Calculated properties

At the r²SCAN level, ScAg3As2O8 (C2/m) (+2% uniaxial strain along [010]) shows a computed direct band gap of 1.652 eV.
At the GGA-PBEsol level, In4N3As (Pm) shows a volume per atom of 18.1 Å3/atom.
According to HISS, YZnSn2 (P4/nmm) has a volume per atom of 23.1 Å3/atom.
Experimentally, Mg2Si (Fm-3m) has an electron mobility of 400 cm²/(V s) (antifluorite) and a hole mobility of 70 cm²/(V s) (antifluorite, 298 K). At the PBEsol on HSE06 bands with spin–orbit coupling level, Mg2Si (Fm-3m) shows a one-third of the trace of the electron mobility tensor at 300 K of 557.9 cm2/V·s, an average electron mobility μ_e parallel to the strain plane at 300 K of 557.9 cm2/V·s, an out-of-plane component of the electron mobility μ_n under in-plane strain (300 K) of 557.9 cm2/V·s, a Tr(μ_h)/3 at T = 300 K of 166.5 cm2/V·s, a hole mobility at 300 K averaged over directions in the strained plane of 166.5 cm2/V·s and a μ_p normal to the strained plane at 300 K of 166.5 cm2/V·s.
At the r²SCAN level, niobium diphosphide (C2/m) (+1.2% uniaxial strain along [010]) shows a lowest zone-centre optic mode frequency (negative when imaginary) of 172.6 cm⁻¹.
At the GGA-PBEsol level, Si3Ge3N8 (R-3m) shows a polarization-averaged long-wavelength refractive index of 2.470.
At the PET-OMat-S (machine-learned potential) level, Li2ZnSnSe2Te2 (C2) shows a volume per atom of 28.3 Å3/atom.
At the GGA-PBEsol level, W2IrNi (P4/mmm) shows a volume per atom of 13.9 Å3/atom.
According to GGA-PBEsol, SrPdAuSi2 (I-4m2) has an incompressibility of 104 GPa.
As measured, NaIO3 (Pna21) has a volume of 14.94 Å³/atom (diffraction). At the GGA-PBEsol level, sodium iodate (R3c) shows a volume per atom of 15.3 Å3/atom.
At the SevenNet-l3i5+D3(BJ) (machine-learned potential) level, cadmium stannate (C2/m) (remark: without LO-TO splitting) shows a maximum zone-center phonon frequency (no LO-TO splitting) of 601 cm⁻¹.
At the GGA-PBEsol level, NbRu (Pmmn) shows a heat of formation of 0.09 eV/atom.
At the r²SCAN level, rubidium hexabromotellurate (I4/m) shows an a-axis length of 7.612 angstrom, a c-axis length of 11.12 angstrom, a mass density of 4.009 g/cm3, an average nearest-neighbor distance of 2.919 angstrom and an average Br nearest-neighbor distance of 2.720 angstrom.
According to r²SCAN, Bi2S2Se (Immm) has a volume per atom of 30.1 Å3/atom.
According to HSE06, Nb3VZn2C2 (P3m1) has a computed band gap E_g of 0.00 eV.
When unstrained MgSiO3 (enstatite, Pbca) is measured, the thermal conductivity is 4.34 W/(m K) (293 K). At the r²SCAN level, MgSiO3 post-perovskite (Cmcm) (+1% uniaxial strain along [010]) shows a lowest zone-centre optic mode frequency (negative when imaginary) of 196.9 cm⁻¹, a mean κ_lat (T = 300 K) of 15.47 W m⁻¹ K⁻¹ and a κ_l,avg (300 K, no isotope scattering) of 15.71 W m⁻¹ K⁻¹.